## Ca3Ni5O12 in R3
r2SCAN results
V/N: 10.6 Å³ per atom

## Fe2GaGe2 in C2/m
r2SCAN results
V/N: 14.9 Å³ per atom

## Ag3Te4V in P-43m
r2SCAN results
V/N: 32.8 Å³ per atom

## Ba2ClP in R-3m
HSEsol results
V/N: 34.3 Å³ per atom
experiment: volume 35.15 Å³/atom (diffraction)

## Ir3S4Sb in Cc
r2SCAN+rVV10 results
V/N: 16.9 Å³ per atom

## SrSn3O4 in P-62c
r2SCAN results
V/N: 18.2 Å³ per atom

## F6Fe2Pb in Fddd
r2SCAN+U results
V/N: 15.2 Å³ per atom

## Cl2H3OP in P1
r2SCAN+D4 results
V/N: 16.3 Å³ per atom

## ZnGa2SiN4 in I-4
HSEsol results
V/N: 10.6 Å³ per atom

## Ta3Mo2C2N3 in Amm2
r2SCAN+rVV10 results
V/N: 10.6 Å³ per atom

## MoAs2P2 in C2/c
r2SCAN results
V/N: 18.0 Å³ per atom

## Ir6Mn7 in I4/mmm
r2SCAN results
V/N: 13.7 Å³ per atom

## S2Sc2Se in Immm
r2SCAN+rVV10 results
V/N: 22.5 Å³ per atom

## AgO4Ra2 in I4/mmm
r2SCAN results
V/N: 17.1 Å³ per atom

## BiBrO2Sn in P4/mmm
r2SCAN+rVV10 results
V/N: 19.5 Å³ per atom

## AgBi2KSe4 in R-3m
r2SCAN results
V/N: 27.6 Å³ per atom